At the r2SCAN meta-GGA level, Ag16Hg8MoSi7O32 (P2) shows a density of 7.35 g/cm³, a decomposition energy (negative if stable) of 87 meV atom⁻¹, a cohesive energy of 3.99 eV atom⁻¹ and a density of states at the Fermi level of 0.06 per eV per atom. According to r2SCAN meta-GGA, Sm2PtO4 (Cmce) has an E_form of -2.83 eV atom⁻¹. At the r2SCAN+rVV10 level, Y2Te2S (Fddd) shows a net magnetization of 0.00 μB per atom. At the r2SCAN+rVV10 level, the (001) surface of ZrTaS4 (P2/m) shows a workfunction of 5.33 eV. At the r2SCAN meta-GGA level, LaAg2Zn3 (P6/mmm) shows a net magnetization of 0.00 μB per atom. At the r2SCAN meta-GGA level, Li10Mg4O9 (P4_2/nmc) shows a density of 2.37 g/cm³, a decomposition energy (negative if stable) of 44 meV atom⁻¹ and a cohesive energy of 4.38 eV atom⁻¹. According to r2SCAN meta-GGA, Gd2HfS5 (Pnma) has a net magnetization of 0.00 μB per atom. According to DD-r2SCANH with spin-orbit coupling, RhAsSe (P2_13) has a calculated energy gap of 1.30 eV. At the r2SCAN+rVV10 level, the (101) surface of CuGe2P3 (Cc) shows a surface formation energy of 1.04 J m⁻². According to GW (G0W0 from r2SCAN), Ru2SeS3 (P21) (start: r²SCAN) has a calculated energy gap of 0.88 eV. According to r2SCAN meta-GGA, Ag2ZnGeTe4 (I-4) has an electronic contribution to the dielectric constant from r2SCAN of 11.82. According to r2SCAN+rVV10, Tm4AsS3 (Pm-3m) has a surface energy γ of the lowest-energy face in its most stable termination of 0.89 J m⁻². At the HSE06 hybrid DFT level, BaNd2ZnO5 (I4/mcm) (remark: 4f levels left out) shows a calculated energy gap of 4.53 eV. According to r2SCAN+rVV10, the (112) face of CuAu-ordered In0.5Al0.5As has a surface formation energy of 0.82 J m⁻². At the HSE06 hybrid DFT level, ordered Sn0.5Ge0.5O2 (Cmmm) shows a calculated energy gap of 3.06 eV. At the r2SCAN meta-GGA level, the (112) face of CuCdGaSe3 (Cm) shows a surface formation energy of 0.39 J m⁻². According to r2SCAN+U, scheelite-type LuCrO4 has a maximum atomic magnetic moment μ_max of 0.81 μ_B, a Js of 0.00 T and a min(E_non-FM) − EFM of -2 meV per magnetic atom. According to r2SCAN meta-GGA, the (112) face of CaCu6In6 (Immm) has a surface formation energy of 0.96 J m⁻². According to a fit to the RPA's screening (on r2SCAN's bands), lead metagermanate (R-3) has an inverse screening length of 1.24 Å⁻¹. According to r2SCAN meta-GGA, MgTiPt2 (Fm-3m) has a shear modulus of elasticity of 31 GPa and a Young's modulus E of 89 GPa. At the the study of doping limits (r2SCAN, against HSE06's band edges) level, 2H-LiNbSe2 shows an n-type doping limit below the conduction band minimum of 0.719 eV and a p-type doping limit above the VBM of -1.93 eV. According to r2SCAN meta-GGA, ScMgAl2 (P4/mmm) has a net magnetization of 0.00 μB per atom. According to evGW0 from r2SCAN, keatite (SiO2) (P43212) has a minimum vertical QP gap in eigenvalue-only self-consistent GW with fixed W (evGW0) of 10.00 eV. Measurements on SiO2 (P42/mnm) find an optical gap of 8.75 eV (single crystal, 290 K, optical absorption threshold). At the r2SCAN+U level, RbCrF4 (P4/mbm) shows an E_form of -3.11 eV atom⁻¹.